| compound | symmetry | system | method | remark | result | experiment |
|---|---|---|---|---|---|---|
| Ge3Se2Te | P21/m | - | GGA-PBEsol | - | unit-cell parameter a 6.844 Å; lattice parameter b 3.957 Å; lattice constant c 10.74 Å; mass per unit volume 5.879 g/cm³; average distance from each atom to its closest neighbor 2.718 Å; angle β between the conventional lattice vectors a and c 102.2 degrees | - |
| ZrRhAs | P31m | - | r²SCAN | - | unit-cell parameter a 6.680 Å; lattice constant c 3.864 Å | - |
| IrRhNi2 | I-4m2 | - | r²SCAN | - | unit-cell parameter a 3.621 Å; lattice constant c 7.469 Å | - |
| VCr3 | P4/mmm | - | r²SCAN | - | unit-cell parameter a 4.046 Å; lattice constant c 2.862 Å | - |
| hexagonal lanthanum tribromide | - | S_Br center, on 1 of 18 sublattice sites | r²SCAN | - | unit-cell parameter a 8.039 Å; lattice constant c 4.509 Å; mean dopant–neighbour distance over the 3 closest atoms 2.998 Å; ΔV_atom/V_atom -0.498 % | - |
| Fe5Co | P-1 | - | r²SCAN | - | unit-cell parameter a 2.845 Å; lattice parameter b 4.734 Å; lattice constant c 5.696 Å; mass per unit volume 8.101 g/cm³; average distance from each atom to its closest neighbor 2.446 Å; average distance between Co and its 8 nearest neighbours 2.445 Å | - |
| Zr3GaN2 | P63/mmc | C_N center, on 1 of 12 sublattice sites | r²SCAN | - | unit-cell parameter a 3.253 Å; lattice constant c 19.36 Å; mean dopant–neighbour distance over the 6 closest atoms 2.290 Å; ΔV_atom/V_atom 0.514 % | - |
| CuIrS2 | C2/m | - | HSE06 | - | unit-cell parameter a 12.42 Å; lattice parameter b 3.565 Å; lattice constant c 6.278 Å; mass per unit volume 7.872 g/cm³; average distance from each atom to its closest neighbor 2.277 Å; angle β between the conventional lattice vectors a and c 103.9 degrees | - |
| rock-salt PbSe | Fm-3m | Gd substituting for Pb, 1 in 16 | GGA-PBEsol | - | unit-cell parameter a 6.094 Å; mean dopant–neighbour distance over the 6 closest atoms 2.930 Å; ΔV_atom/V_atom -0.445 % | - |
| Hf3S4SeTe | Cm | - | HSE06+D3 | - | unit-cell parameter a 19.14 Å; lattice parameter b 3.692 Å; lattice constant c 6.339 Å; mass per unit volume 6.451 g/cm³; average distance from each atom to its closest neighbor 2.573 Å; angle β between the conventional lattice vectors a and c 90.27 degrees | - |
| Ru4Ni | Immm | - | r²SCAN | - | unit-cell parameter a 2.669 Å; lattice parameter b 3.705 Å; lattice constant c 13.15 Å; mass per unit volume 11.82 g/cm³; average distance from each atom to its closest neighbor 2.566 Å; closest atom–atom distance 2.545 Å | - |
| silver(I) selenate | Fddd | - | r²SCAN | - | unit-cell parameter a 5.817 Å; lattice parameter b 11.06 Å; lattice constant c 12.82 Å | a = 6.053, b = 10.39, c = 13 Å (diffraction, on the paper's own axes) |
| ordered PtSe1.4Te0.6 | P1 | P_Te center (site 3 of 3), on 1 of 6 sublattice sites | r²SCAN+D3(BJ) | - | unit-cell parameter a 3.815 Å; lattice parameter b 6.385 Å; lattice constant c 14.17 Å; mean dopant–neighbour distance over the 3 closest atoms 2.393 Å; ΔV_atom/V_atom -1.800 % | - |
| TiIrCo6 | P4/mmm | - | r²SCAN | doubtful | unit-cell parameter a 3.582 Å; lattice constant c 7.412 Å | - |
| bridgmanite (magnesium metasilicate) | Pnma | Ta_Mg center, on 1 of 8 sublattice sites | GGA-PBEsol | - | unit-cell parameter a 4.984 Å; lattice parameter b 6.961 Å; lattice constant c 4.873 Å; mean dopant–neighbour distance over the 8 closest atoms 2.273 Å; ΔV_atom/V_atom 3.234 % | - |
| ordered In0.75Ga0.25As0.625Sb0.375 | Pm | - | r²SCAN | - | unit-cell parameter a 8.734 Å; lattice parameter b 4.363 Å; lattice constant c 12.35 Å | - |
| TiPd3 | I4/mmm | - | r²SCAN | - | unit-cell parameter a 3.905 Å; lattice constant c 7.784 Å | - |
| Fr2NaRhF6 | Fm-3m | Ca_Na center, on 1 of 4 sublattice sites | r²SCAN | - | unit-cell parameter a 8.864 Å; mean dopant–neighbour distance over the 6 closest atoms 2.296 Å; ΔV_atom/V_atom 0.021 % | - |
| KAgC2 | P4/mmm | - | r²SCAN | - | unit-cell parameter a 4.252 Å; lattice constant c 5.293 Å; mass per unit volume 2.967 g/cm³; average distance from each atom to its closest neighbor 1.895 Å; average distance between K and its 8 nearest neighbours 3.070 Å | - |
| W2MoAl8 | C2/m | Cd_Al center (next to 7 Al and 5 W), on 1 of 24 sublattice sites | r²SCAN | - | unit-cell parameter a 9.183 Å; lattice parameter b 3.682 Å; lattice constant c 10.00 Å; mean dopant–neighbour distance over the 12 closest atoms 2.846 Å; ΔV_atom/V_atom 1.074 % | - |
| Sr2CoReO6 | P21/c | F_O center (site 1 of 3), on 1 of 24 sublattice sites | r²SCAN | not the ground state; doubtful | unit-cell parameter a 5.603 Å; lattice parameter b 5.539 Å; lattice constant c 9.706 Å; mean dopant–neighbour distance over the 2 closest atoms 2.161 Å; ΔV_atom/V_atom 0.767 % | - |
| MgCe2Cu2 | P4/mbm | Ca substituting for Mg, 1 in 6 | GGA-PBEsol | - | unit-cell parameter a 7.771 Å; lattice constant c 3.585 Å; mean dopant–neighbour distance over the 14 closest atoms 3.389 Å; ΔV_atom/V_atom 1.272 % | - |
| Zr5N2 | P-1 | - | r²SCAN | - | unit-cell parameter a 5.532 Å; lattice parameter b 6.240 Å; lattice constant c 7.759 Å | - |
| CuAl2-type AgIn2 | - | Pt_Ag center, on 1 of 8 sublattice sites | r²SCAN | - | unit-cell parameter a 6.872 Å; lattice constant c 5.628 Å; mean dopant–neighbour distance over the 10 closest atoms 2.870 Å; ΔV_atom/V_atom -1.316 % | - |
| Pt7Cu | Fm-3m | Sc_Pt center (next to 12 Pt), on 1 of 28 sublattice sites | r²SCAN | - | unit-cell parameter a 7.819 Å; mean dopant–neighbour distance over the 12 closest atoms 2.753 Å; ΔV_atom/V_atom 0.528 % | - |
| Ti2Ni2AlBi | I-42d | Ta_Ti center, on 1 of 8 sublattice sites | r²SCAN | - | unit-cell parameter a 5.879 Å; lattice constant c 11.76 Å; mean dopant–neighbour distance over the 10 closest atoms 2.785 Å; ΔV_atom/V_atom 0.352 % | - |
| fcc elemental rhodium | - | - | GGA-PBEsol | - | unit-cell parameter a 3.780 Å | a = 3.8 Å (cubic close packed, electrolytically deposited) |
| CaF2-type nickel disilicide | - | Cr_Ni center, on 1 of 16 sublattice sites | r²SCAN | - | unit-cell parameter a 5.380 Å; mean dopant–neighbour distance over the 8 closest atoms 2.322 Å; ΔV_atom/V_atom 0.021 % | - |
| UIr2Si2 | I4/mmm | Hf_U center, on 1 of 6 sublattice sites | GGA-PBEsol | - | unit-cell parameter a 3.983 Å; lattice constant c 9.958 Å; mean dopant–neighbour distance over the 16 closest atoms 3.101 Å; ΔV_atom/V_atom -0.777 % | - |
| TiSnS4 | I-4 | Ga_Ti center, on 1 of 5 sublattice sites | r²SCAN | - | unit-cell parameter a 5.589 Å; lattice constant c 10.17 Å; mean dopant–neighbour distance over the 4 closest atoms 2.278 Å; ΔV_atom/V_atom -1.472 % | - |
| cubic dimagnesium germanide | - | Lu_Mg center, on 1 of 32 sublattice sites | r²SCAN | - | unit-cell parameter a 6.382 Å; mean dopant–neighbour distance over the 4 closest atoms 2.771 Å; ΔV_atom/V_atom 0.731 % | - |
| caesium diuranate | C2/m | - | GGA-PBEsol | - | unit-cell parameter a 14.49 Å; lattice parameter b 4.299 Å; lattice constant c 7.502 Å | - |